orthorhombic MnFeB₂ in Amm2, #38; MS-B86bl; net spin moment 0.97 Bohr magnetons per atom; vs experimental value: MnFeB2 (alloy, Pnma): saturation moment per atom 0.6816 μB (magnetometry)
Co4Al3Si in P4/mmm; r²SCAN; net spin moment 0.20 Bohr magnetons per atom
tetragonal Co₅Ni in P4/mmm, #123; DFT-LDA; net spin moment 1.43 Bohr magnetons per atom
tetragonal Hf₃Cu₂Zn in P4/mmm, #123; HSE; net spin moment 0.29 Bohr magnetons per atom